When CoSi2 in Cmce is calculated with GGA-PBEsol, the volume is 12.2 Å³ per atom. Experiment gives CoSi2 (Fm-3m) a volume of 12.87 Å³/atom (diffraction).
When Ni<sub>9</sub>CdIn<sub>2</sub> in P-3m1 is calculated with r2SCAN meta-GGA, the lowest optical phonon at the zone centre (negative if imaginary) is 79.69 cm⁻¹.